DFT results

## CsMn₂PuCl₈ (R3̄, rhombohedral)
r2SCAN+U results
atomic volume: 30.3 Å³/atom

## Mn₃ZnN (P2₁/m, monoclinic)
r2SCAN results
atomic volume: 12.3 Å³/atom
lab value: Mn3ZnN (Pm-3m): volume 11.88 Å³/atom (diffraction)

## RbPb₂Ta₃O₁₀ (P4/mmm, tetragonal)
r2SCAN results
atomic volume: 14.9 Å³/atom

## Ba3ZnON2 (P4/mmm)
r2SCAN results
atomic volume: 22.1 Å³/atom

## Sr₆CuGa (Amm2, orthorhombic)
r2SCAN results
atomic volume: 46.5 Å³/atom

## Sc₂MnCuC (P4/mmm, tetragonal)
r2SCAN results
atomic volume: 15.5 Å³/atom

## Tl2CoNp3O12 (P-1)
r2SCAN+U results
atomic volume: 17.7 Å³/atom

## VMnRuRh (F4̄3m, cubic)
r2SCAN results
atomic volume: 13.6 Å³/atom

## Nb₄WSe₁₀ (R3m, rhombohedral)
r2SCAN+rVV10 results
atomic volume: 22.1 Å³/atom

## WNi₆Ag (P4/mmm, tetragonal)
r2SCAN results
atomic volume: 11.8 Å³/atom

## AcFeIrO₆ (P312, trigonal)
r2SCAN+U results
atomic volume: 14.0 Å³/atom

## BaGa₃Al₄ (P4/mmm, tetragonal)
r2SCAN results
atomic volume: 21.0 Å³/atom

## Pa₂O₂Se (P3̄m1, trigonal)
r2SCAN results
atomic volume: 17.9 Å³/atom

## La₄GeBiSe₂ (P2/m, monoclinic)
r2SCAN+rVV10 results
atomic volume: 31.0 Å³/atom

## RbHoS₂ (R3̄m, rhombohedral)
r2SCAN+rVV10 results
atomic volume: 26.6 Å³/atom
lab value: volume 26.87 Å³/atom (293 K, diffraction)

## YFeO₄ (I4₁/amd, tetragonal)
r2SCAN+U results
atomic volume: 13.2 Å³/atom

## Rb₂Cd₂Si₂O₇ (P3̄1m, trigonal)
r2SCAN results
atomic volume: 13.5 Å³/atom

## C₈H₁₄B₂F₈N₂ (P2₁/c, monoclinic)
r2SCAN+rVV10 results
atomic volume: 9.3 Å³/atom

## Ca₂Fe₂C₃ (C2/m, monoclinic)
r2SCAN results
atomic volume: 12.5 Å³/atom

## K₅U₂Cl₁₂ (C2/m, monoclinic)
r2SCAN+U results
atomic volume: 28.7 Å³/atom

## TiPd₆Ag (P4/mmm, tetragonal)
r2SCAN results
atomic volume: 15.1 Å³/atom

## WFeCo₂ (Fm3̄m, cubic)
r2SCAN results
atomic volume: 12.4 Å³/atom

## CsPaP₂ (R3̄m, rhombohedral)
r2SCAN+rVV10 results
atomic volume: 30.6 Å³/atom

## Al₅As₃Se₃ (Pmm2, orthorhombic)
r2SCAN results
atomic volume: 24.1 Å³/atom